DFT results

Task: estimate the r2SCAN+SOC result for tetragonal MoRh₂Si (space group P4/mmm).
Answer: volume per atom 13.5 Å^3/atom

Q: What does r2SCAN+rVV10 give for orthorhombic CrAlS₃ (space group Cmc2₁)?
A: The volume per atom is 19.3 Å^3/atom.

Q: What does PBEsol give for α-SnS (4.5 GPa)?
A: The volume per atom is 21.5 Å^3/atom.
When SnS (Pnma) at ambient pressure is measured, the volume is 24.31 Å³/atom (diffraction).

Task: estimate the r2SCAN result for monoclinic Sr₃N₂ (space group C2/m).
Answer: volume per atom 21.3 Å^3/atom

Q: What does B1WC give for orthorhombic Ag₂MgGeS₂Se₂ (space group Fmm2)?
A: The volume per atom is 23.3 Å^3/atom.

Task: estimate the PET-OMat-S+D3(BJ) (machine-learned potential) result for InBNAs (space group Amm2).
Answer: volume per atom 19.6 Å^3/atom

Task: estimate the PET-OMAD-S (machine-learned potential) result for hexagonal NaLuO₂ (space group P6₃/mmc) (-1% uniaxial strain parallel to [11̄00]).
Answer: volume per atom 12.8 Å^3/atom

Task: estimate the HSE12s result for trigonal Cu₂HfP₂ (space group P3̄m1).
Answer: volume per atom 15.5 Å^3/atom

Q: What does rVV10 give for monoclinic IrSnSe₄ (space group C2/m) ((100) in-plane biaxial strain of +0.8%)?
A: The volume per atom is 24.6 Å^3/atom.

Task: estimate the rVV10 result for In2TeSe (space group Cm) (remark: doubtful: it relaxed to a cell whose proportions differ from the given one's by over 8%).
Answer: volume per atom 31.0 Å^3/atom

Q: What does HSE06 give for cubic Na₃SH (space group Pm3̄m)?
A: The volume per atom is 17.0 Å^3/atom.

Q: What does r2SCAN give for NaTlFe2S4 (space group C2) (remark: doubtful: it relaxed to a cell whose proportions differ from the given one's by over 8%)?
A: The volume per atom is 23.7 Å^3/atom.

Q: What does AM05 give for trigonal Ba₂SrGa₂ (space group P3̄m1)?
A: The volume per atom is 37.0 Å^3/atom.

Task: estimate the r2SCAN result for hexagonal Zr₄InN₂S (space group P6̄m2).
Answer: volume per atom 16.2 Å^3/atom

Q: What does r2SCAN give for orthorhombic TaW₂MoP₄ (space group Pmm2)?
A: The volume per atom is 14.8 Å^3/atom.

Task: estimate the PBEsol result for tetragonal In₃Sc₂Os (space group P4/mmm).
Answer: volume per atom 21.5 Å^3/atom